Simulation summary

Within DFT (r2SCAN), tetragonal TaNi$_{2}$Au in I$\bar{4}$m2 is found to have a magnetization M of 0.07 μB/atom.
Within r²SCAN+rVV10, cubic Na$_{6}$HgBr$_{6}$Cl$_{2}$ in Fm$\bar{3}$m is found to have an energy above the convex hull of 15 meV atom⁻¹, an atomization energy per atom of 2.90 eV per atom, a theoretical density of 3.80 g/cm³ and an energy of formation including the spin-orbit interaction of -1.623 eV per atom.
hexagonal Ta$_{4}$GaGeC$_{2}$ in P$\bar{6}$m2 was studied in DFT (r2SCAN), where its partial DOS of Ta 5d states at E$_{F}$ per eV and Ta atom equals 0.47, its partial DOS of Ga 4s states at E$_{F}$ per eV and Ga atom equals 0.031, its partial DOS of Ga 4p states at E$_{F}$ per eV and Ga atom equals 0.15, its partial DOS of Ge 4s states at E$_{F}$ per eV and Ge atom equals 0.030, its partial DOS of Ge 4p states at E$_{F}$ per eV and Ge atom equals 0.33 and its partial DOS of C 2p states at E$_{F}$ per eV and C atom equals 0.083.
Within hybrid DFT (HSE06), orthorhombic KTlBr$_{4}$ in Pnna is found to have a calculated bandgap energy of 2.80 eV.
orthorhombic BiP$_{2}$O$_{6}$ in Cmcm was studied in DFT (r2SCAN), where its density of states at the Fermi level with spin-orbit coupling equals 0.05 per eV per atom.
Within r²SCAN+rVV10, monoclinic K$_{2}$MgPu$_{2}$Se$_{6}$ in C2/m is found to have an E$_{VBM}$ − E$_{VBM}$(opposite spin) of 0.49 eV and a conduction band edge splitting ΔE$_{c}$ between spin channels of 1.39 eV.
monoclinic Li$_{3}$Pm$_{2}$YS$_{6}$ in C2/m was studied in DFT (r2SCAN), where its closest Li–S contact distance equals 2.70 Å, its closest Y–S contact distance equals 2.74 Å and its closest Pm–S contact distance equals 2.81 Å.
LaFe3(BO3)4 in R32 was studied in r²SCAN+U, where its elastic stiffness C11 equals 316 GPa, its elastic stiffness C12 equals 190 GPa, its elastic stiffness C13 equals 111 GPa, its elastic stiffness C33 equals 197 GPa, its elastic stiffness C44 equals 50.8 GPa and its elastic stiffness C14 equals 26.4 GPa.
tetragonal HfMnNiAl$_{5}$ in I4mm was studied in DFT (r2SCAN), where its partial DOS of Hf 5d states at E$_{F}$ per eV and Hf atom equals 0.67, its partial DOS of Mn 3d states at E$_{F}$ per eV and Mn atom equals 1.62, its partial DOS of Ni 3d states at E$_{F}$ per eV and Ni atom equals 0.73 and its partial DOS of Al 3p states at E$_{F}$ per eV and Al atom equals 0.21.
monoclinic LaVOTe$_{2}$ in C2/m was studied in DFT (r2SCAN), where its density of states at the Fermi level with spin-orbit coupling equals 0.40 per eV per atom.
Measurements on C8H22I6N2Pb (P21/c) find a volume of 14.68 Å³/atom (173 K, diffraction). Within r²SCAN+rVV10, C8H22I6N2Pb in P21/c is found to have an atomic volume of 14.4 Å3/atom.
tetragonal YbAu$_{2}$Si$_{2}$ in I4/mmm was studied in DFT (r2SCAN), where its number of electrons in occupied 3p states per Si atom equals 3.1 and its normalized first moment of the occupied Si 3p projected density of states about E$_{F}$ equals -4.11 eV.